Simulation summary

K4As3 (Cmcm) was studied in PBE+D3(BJ), where its density of states N(E) averaged over approximately EF ± 0.4 eV equals 0.278 states/eV per atom.

La2Mn2N3Cl3 (P-6m2) was studied in RPBE, where its density of states N(E) averaged over approximately EF ± 0.2 eV equals 0.180 states/eV per atom, its spin polarisation near the Fermi level equals 6.15 % and its maximum site-projected spin moment equals 4.372 μB.

Within B3LYP, Al1 Bi2 Fe1 O6 (R3) is found to have a net magnetic moment μ of 0.50 μB per atom.

Within DFT-PBEsol, Co5 Cu1 (P-62m) is found to have a calculated energy gap of 0.00 eV.

Within DFT-PBEsol, Hf1 O6 Ru1 Sr2 (I4/m) is found to have an a-axis lattice constant of 5.616 Å, a c lattice constant of 8.038 Å, a calculated density of 7.216 g/cm3, an average nearest-neighbor distance ⟨dNN⟩ of 2.110 Å, a shortest center-to-vertex distance in the Hf coordination polyhedron of 2.044 Å and a largest Hf–ligand distance in the first coordination shell of 2.045 Å.

Pd1 Pt1 Te2 (P-3m1) was studied in DFT-PBEsol, where its a-axis lattice constant equals 4.175 Å, its c lattice constant equals 5.602 Å, its calculated density equals 10.93 g/cm3, its average nearest-neighbor distance ⟨dNN⟩ equals 2.777 Å, its shortest center-to-vertex distance in the Pt coordination polyhedron equals 2.768 Å and its largest Pt–ligand distance in the first coordination shell equals 2.801 Å.

Within DFT-PBEsol, BC2N (P2221) (+2% uniaxial strain along [001], other dimensions held) is found to have a static relative permittivity of 6.8.

WMoN2 (P3m1) (+1.5% biaxial strain in the (10-10) plane) was studied in DFT (LDA) (remark: doubtful: the average over energy may be far from the value at the Fermi level itself, and can even change the other way), where its density of states N(E) averaged over approximately EF ± 0.2 eV equals 0.642 states/eV per atom.

Nb1 P1 (P-6m2) (+0.5% (0001) biaxial strain) was studied in DFT-PBE, where its lowest zone-centre optic mode frequency (negative when imaginary) equals 318.5 cm^-1.

Ge1 N4 Si2 (P21/m) (under +2.4% shear between [100] and [010]) was studied in DFT-r2SCAN, where its harmonic mean of the directional hole effective masses equals 1.120 mₑ, its total energy per atom referenced to zero strain equals 1.758 meV/atom and its tangential stress equals 2.091 GPa.

wurtzite ZnO (P63mc) (-1% uniaxial strain along [1-100]) was studied in SevenNet-l3i5 (machine-learned potential), where its lowest zone-centre optic mode frequency (negative when imaginary) equals 90.06 cm^-1.

When unstrained CrPS4 (C2) is measured, the volume is 20.16 Å³/atom (diffraction). Within rev-vdW-DF2, CrPS4 (C2/m) (-1.5% biaxial strain in the (001) plane) is found to have an average volume per atom of 19.6 Å^3/atom.

As1 Ir1 P1 Pb1 (P3m1) (+1% (0001) biaxial strain) was studied in DFT-r2SCAN, where its a-axis lattice constant equals 3.768 Å, its c lattice constant equals 8.272 Å, its calculated density equals 8.251 g/cm3, its average nearest-neighbor distance ⟨dNN⟩ equals 2.425 Å, its shortest center-to-vertex distance in the P coordination polyhedron equals 2.259 Å and its largest P–ligand distance in the first coordination shell equals 2.259 Å.

Within SevenNet-l3i5+D3(BJ) (machine-learned potential), Cd3Mg4S4Se3 (R3m) is found to have a ΔEf of -1.04 eV per atom.

Measurements on unstrained SiO2 (P42/mnm) find an optical gap of 8.75 eV (single crystal, 290 K, optical absorption threshold). SiO2 (P6222) (+0.75% uniaxial strain along [1-100]) was studied in DFT-HSE06, where its calculated minimum vertical band gap equals 7.716 eV.

Within DFT-PBEsol, double perovskite Ba2YNbO6 is found to have a lowest zone-centre optic mode frequency (negative when imaginary) of -90.23 cm^-1.

Within rev-vdW-DF2, Ge1 O2 Pb1 (P4/nmm) is found to have an electron effective mass m* of 0.37 mₑ.

K1 Mn1 P1 (P4/nmm) (+3% (001) biaxial strain) was studied in LAK (remark: not the ground state), where its net magnetic moment μ equals 1.12 μB per atom.

As measured, LiCl (Fm-3m) has a Poisson's ratio of 0.245 (298 K), a longitudinal speed of sound of 5.26 km/s (298 K), a transverse speed of sound of 3.058 km/s (298 K) and a Debye temperature of 398 K (300 K, from elastic constants, elastic origin inferred). Within PBE+D3(BJ), rock-salt LiCl (Fm-3m) is found to have an isotropic Poisson ratio (VRH) of 0.224, an aggregate compressional wave velocity VP of 5.836 km s⁻¹, a transverse elastic wave velocity in the polycrystal of 3.479 km s⁻¹ and a θD from elastic constants of 455.6 K.

Al1 N2 Sc1 (P3m1) was studied in DFT-PBE, where its ΔEf equals -1.45 eV per atom.

Within DFT-PBE, B1 Nb1 Si2 (R3m) is found to have an average volume per atom of 13.9 Å^3/atom.

A two-dimensional structure of Cd1 Cl6 Ti1 (in-plane εxx = εyy = +2.4%) was studied in RPBE (remark: without LO-TO splitting), where its highest optical phonon frequency at Γ equals 336 cm^-1.

A sheet of BN (+2.4% biaxial strain in its plane) was studied in DFT-PBEsol, where its average nearest-neighbor distance ⟨dNN⟩ equals 1.480 Å, its thickness excluding van der Waals radii equals 0.000 Å, its shortest center-to-vertex distance in the N coordination polyhedron equals 1.480 Å and its largest N–ligand distance in the first coordination shell equals 1.480 Å.

Within DFT (LDA), Mo1 Nb1 Ni6 (P-6m2) is found to have a ΔEf of -0.21 eV per atom.

Within MACE-MPA-0+D3(BJ) (machine-learned potential), Hf1 S8 Ti2 Zr1 (Pm) is found to have a GH of 35.46 GPa, a modulus of elasticity (Hill average) of 92.83 GPa, an isotropic Poisson ratio (VRH) of 0.309, an aggregate compressional wave velocity VP of 5.235 km s⁻¹, a transverse elastic wave velocity in the polycrystal of 2.752 km s⁻¹ and a θD from elastic constants of 347.2 K.

Zn8S5Se3 (P3m1) was studied in DFT-PBE, where its electron effective mass m* equals 0.14 mₑ.

Within DFT (LDA), Hg1 Mn4 Pb1 (P-6m2) (+1.2% (10-10) biaxial strain) is found to have a density of states N(E) averaged over approximately EF ± 0.2 eV of 1.003 states/eV per atom, a spin polarisation near the Fermi level of 17.90 % and a maximum site-projected spin moment of 3.201 μB.

Mg1 S2 Se2 Zn3 (P3m1) was studied in DFT-r2SCAN, where its lowest zone-centre optic mode frequency (negative when imaginary) equals 45.86 cm^-1.

In the lab, unstrained WSe2 (P63/mmc) shows a refractive index of 4.5 (at 589 nm, only one index listed). 2H-WSe2 (-1.5% (0001) biaxial strain) was studied in PBE+D3(BJ), where its lowest zone-centre optic mode frequency (negative when imaginary) equals 28.00 cm^-1, its mean electronic dielectric constant ε∞ equals 13.09 and its directionally averaged long-wavelength refractive index equals 3.618.

Within DFT-PBE, Al4 As6 Ga3 P1 (Cm) (-1% (100) biaxial strain) is found to have a calculated minimum vertical band gap of 1.235 eV.

As1 Br6 Cs2 Cu1 (P4/mmm) (P = 1.5 GPa) was studied in PET-OMat-S (machine-learned potential), where its average volume per atom equals 30.4 Å^3/atom.

Al1 As1 P1 Sb1 (Pmm2) was studied in DFT-PBEsol, where its density of states N(E) averaged over approximately EF ± 0.2 eV equals 0.213 states/eV per atom, its GH equals 29.68 GPa, its modulus of elasticity (Hill average) equals 75.48 GPa, its isotropic Poisson ratio (VRH) equals 0.271, its aggregate compressional wave velocity VP equals 4.362 km s⁻¹ and its transverse elastic wave velocity in the polycrystal equals 2.443 km s⁻¹.